DFT results

compound & symmetry & case & measured & functional & average volume per atom [A^3/atom] \\
\hline
defect chalcopyrite mercury gallium selenide & - & - & - & r²SCAN+rVV10 & 25.5 \\
LaLuSe₂ & R3̄m, no. 166 & - & - & r²SCAN & 25.1 \\
AgSbO3 & C2/m & - & AgSbO3 (Fd-3m): volume = 13.44 Å³/atom (298 K, diffraction) & r²SCAN & 14.1 \\
cation-ordered orthorhombic zinc titanium nitride & - & - & - & r²SCAN & 12.0 \\
TiAl2 & Cmmm & - & volume = 16.09 Å³/atom (diffraction) & r²SCAN & 15.7 \\
MgCdZn₂Te₄ & I4̄, no. 82 & - & - & r²SCAN & 31.4 \\
ReTc₃ & P6₃/mmc, no. 194 & - & - & r²SCAN & 14.3 \\
beta-PdCu & - & - & volume = 13.34 Å³/atom (diffraction) & r²SCAN & 13.2 \\
Cd₂ZnSe₃ & Imm2, no. 44 & - & - & r²SCAN & 26.6 \\
Cu5Cr2O10 & P-1 & - & - & r²SCAN & 12.0 \\
Sc₃AsTe₃ & P2₁/m, no. 11 & - & - & r²SCAN+rVV10 & 26.7 \\
CuPN2 & I-42d & - & - & HSE & 9.6 \\
CaAu3Si & P4/nmm & - & - & r²SCAN & 20.4 \\
ScNbSi & Pnma, no. 62 & - & - & r²SCAN & 18.3 \\
copper iodate (Cu(IO₃)₂) & P2₁/m, no. 11 & - & - & r²SCAN+rVV10 & 14.1 \\
Mn₂GeI₆ & P3̄1m, no. 162 & - & - & r²SCAN+U+rVV10 & 34.5 \\
Li₅Cu₆(P₂O₇)₄ & P1̄, no. 2 & - & - & r²SCAN+U & 10.7 \\
MgAgAs-type ScAuSn & - & - & volume = 22.04 Å³/atom (diffraction) & r²SCAN & 22.5 \\
KNaSO₄ & P3m1, no. 156 & - & volume = 13.96 Å³/atom (diffraction) & r²SCAN & 13.8 \\
Cd₂Zn & P4₂/mnm, no. 136 & spin-restricted & - & r²SCAN & 23.9 \\
pyrite-type magnesium ditelluride & Pa3̄, no. 205 & - & volume = 28.89 Å³/atom (diffraction) & r²SCAN+rVV10 & 29.1 \\
BaAg₃F₆ & Cmmm, no. 65 & - & - & r²SCAN & 18.1 \\
LiTlS & P4/nmm, no. 129 & - & - & r²SCAN & 22.2 \\
InAl₂P₃ & Cc, no. 9 & - & - & r²SCAN & 22.0 \\
LuFe6Sn6 & P6/mmm & - & - & r²SCAN & 17.3 \\
LiCu₄Se₄ & P3̄m1, no. 164 & spin-restricted & - & r²SCAN & 18.4 \\
Ta₂V₂C₃ & C2/m, no. 12 & - & - & r²SCAN & 11.3 \\
Ba₂CaRh & Immm, no. 71 & - & - & r²SCAN & 43.3 \\
HgCdSeS & Cc, no. 9 & - & - & r²SCAN+rVV10 & 26.9 \\
FeScW2O8 & P-1 & - & - & r²SCAN+U & 11.5 \\
dicyanogen (C₂N₂) & Pbca, no. 61 & - & - & r²SCAN & 17.6 \\
spinel cobalt gallate & - & - & - & r²SCAN+U & 10.4 \\